DFT results

r²SCAN predicts that O-site S (S_O) (next to 2 Ge and 1 Sn) in GeO4Sn (Cmmm, #65) (sublattice concentration 1/16) has a lattice constant a of 6.435 Å, a lattice constant b of 6.788 Å, a lattice constant c of 3.090 Å, a mean distance from the doped site to its 3 nearest neighbours of 2.273 Å and a change in volume per atom of 5.400 %.
r²SCAN predicts that Ba3MoO9Y2 (P-3m1, #164) has a lattice constant a of 6.036 Å and a lattice constant c of 7.364 Å.
r²SCAN gives AsGaIn2P2 (P-3m1, #164) a lattice constant a of 3.826 Å, a lattice constant c of 9.515 Å, a density of 6.004 g/cm³, a mean distance to the nearest neighbour of 2.686 Å and a shortest distance between two atoms of 2.613 Å.
GGA-PBEsol predicts that RuSb (Pnma, #62) has a lattice constant a of 5.844 Å, a lattice constant b of 3.816 Å, a lattice constant c of 6.506 Å, a density of 10.20 g/cm³, a mean distance to the nearest neighbour of 2.607 Å and a shortest distance between two atoms of 2.607 Å. Measurements on it find a = 5.961, b = 3.702, c = 6.58 Å (diffraction, on the paper's own axes).